Simulation summary

| crystal | symmetry | case | functional | remark | result | measured |
|---|---|---|---|---|---|---|
| Ag1 Mn3 O12 Ru4 | Im-3 | - | PBE+U | - | maximum local spin moment 4.180 Bohr magnetons | - |
| InLi3O2 | Cmme | - | DFT-PBEsol | - | formation energy from the elements -1.3 eV per atom | - |
| Al1 Ga2 In1 O6 | Cm | - | DFT-PBE | - | volume per atom 12 Å³ per atom | - |
| F10 Pb3 Sn1 | Pmmm | - | DFT-PBE | - | density 7.587 g cm⁻³; mean nearest-neighbour (NN) spacing 2.354 angstrom; length of lattice vector a 3.864 angstrom; cell length b 6.901 angstrom; lattice constant c 7.637 angstrom; mean Sn-site bond distance (CN = 4) 2.058 angstrom | - |
| Bi1 Sb1 Se1 Te2 | - | 2D sheet, +0.8% uniaxial strain in its plane, at right angles to a shortest lattice vector | MACE-MPA-0 (machine-learned potential) | - | energy relative to the unstrained structure 0.300 meV per atom; in-plane uniaxial stress (+ tensile, − compressive) 0.375 N/m | - |
| C1 Ge7 | P3m1 | - | GFN1-xTB (tight binding) | without LO-TO splitting | ω_max(Γ) 525 cm-1 | - |
| Cd2 K1 O3 Rb1 | R-3m | at 2 GPa | DFT-PBE | - | volume per atom 25 Å³ per atom | - |
| BaSrTi2O6 | Cm | +2% biaxial strain in the (001) plane, other dimensions held | DFT-PBEsol | - | energy relative to the unstrained structure 8.003 meV per atom; average in-plane normal stress (+ tensile, − compressive) 4.818 GPa | - |
| O2 Pb1 Sn1 | Cmc21 | at 3 GPa | r2SCAN+rVV10 | - | computed band-gap energy 1.6 eV | - |
| O2 Si1 | P6222 | +3% uniaxial strain along [0001] | GW (G0W0 from PBE) | - | computed band-gap energy 8.6 eV | unstrained O2 Si1 (phase not stated): band gap = 9.0 eV (300 K) |
| Cl4 Fe1 Ni1 | C2/m | -1.6% uniaxial strain along [010] | rev-vdW-DF2 | - | net spin moment 1.0 μB per atom | - |
| Br1 Nb1 Sb1 | P3m1 | - | LDA (VWN) | - | computed band-gap energy 0.0 eV | - |
| O7 Sc1 Si2 Y1 | C2 | +2% biaxial strain in the (010) plane | DFT-PBEsol | - | first-shell Y bond distance (max.) 2.428 angstrom; strain perpendicular to the (010) plane -2.032 % | - |
| Mg1 O2 Zn1 | P3m1 | -1.5% uniaxial strain along [1-100] | DFT-PBE | - | energy relative to the unstrained structure 1.124 meV per atom; uniaxial tensile stress (negative in compression) -1.827 GPa | - |
| Mg2 O5 Zn3 | I-4m2 | - | SCAN | doubtful: it includes the strain energy of another functional's geometry | formation energy from the elements -2.2 eV per atom | - |
| F1 Hf1 N1 | F-43m | -1.2% uniaxial strain along [111] | r2SCAN+D3(BJ)-ATM | - | average ε_∞ 5.612 | - |
| NiAs-type ScTe | - | +3% biaxial strain in the (0001) plane | DFT-PBEsol | doubtful | avg. Fermi velocity v_F 3.455 10⁵ m/s | - |
| LiDy4FeCd2 | R-3m | - | SevenNet-l3i5 (machine-learned potential) | - | bulk modulus K 43 GPa | - |
| Cl1 K1 O3 | Pnma | - | DFT-PBEsol | - | formation energy from the elements -0.9 eV per atom | Cl1 K1 O3 (P21/m): formation enthalpy = -397.7 kJ/mol (298.15 K, National Bureau of Standards evaluation of thermochemical measurements) |
| C1 Ta1 | P63/mmc | - | optB86b-vdW | - | average DOS within approximately ±0.2 eV of the Fermi level 0.421 states/eV per atom | - |
| Ba1 Cl4 Sn1 | R-3m | - | hybrid DFT (HSE06) | - | computed direct band gap 4.833 eV | - |
| Li2SrHfGe2 | P-62m | -3.6% uniaxial strain along [11-20] | DFT-PBE | - | average transverse strain 0.753 % | - |
| W3MoSe8 | Pmm2 | +2% biaxial strain in the (010) plane, other dimensions held | GFN1-xTB (tight binding) | - | computed band-gap energy 1.1 eV | - |
| Mo3 Ta1 W3 | Cm | +1% biaxial strain in the (001) plane | SevenNet-0 (machine-learned potential) | - | volume per atom 16 Å³ per atom | - |
| Hf1 Pb3 Se9 Zr2 | P3m1 | at 4 GPa | DFT (r2SCAN) | - | length of lattice vector a 7.261 angstrom; lattice constant c 9.169 angstrom; density 6.716 g cm⁻³; mean nearest-neighbour (NN) spacing 2.617 angstrom; shortest bond length from Se to its first coordination sphere 2.536 angstrom; first-shell Se bond distance (max.) 2.893 angstrom | - |
| Fe2 Mn1 Ni3 | P4/mmm | +1% biaxial strain in the (001) plane | DFT-PBE | doubtful | volume per atom 11 Å³ per atom | - |
| Sc2YInN4 | Pmm2 | - | PW91 | - | electron effective mass 0.27 m_0 | - |
| O8 P1 Ta1 Y2 | Cm | on the lattice of La2TaPO8 | DFT-PBE | - | mean nearest-neighbour (NN) spacing 1.896 angstrom; mean distance between the Y site and its first-shell neighbors 2.446 angstrom | - |
| HfTaSe4 | P2/m | +2.4% biaxial strain in the (100) plane | PBE+D3(BJ) | - | volume per atom 23 Å³ per atom | - |
| CdO | P4/nmm | - | DFT (LDA) | doubtful | average DOS within approximately ±0.4 eV of the Fermi level 0.131 states/eV per atom | - |
| C | Fd-3m | - | DFT-PBEsol | without LO-TO splitting | ω_max(Γ) 1307 cm-1 | highest zone-centre phonon = 1332 cm⁻¹ (diamond, single crystal, T2g, Raman) |
| 3R-WS2 | - | +1% biaxial strain in the (10-10) plane | rev-vdW-DF2 | - | computed direct band gap 1.830 eV | unstrained WS2 (3R, R3m): smallest direct gap = 2.06 eV (77 K, A exciton transition energy, exciton binding not added) |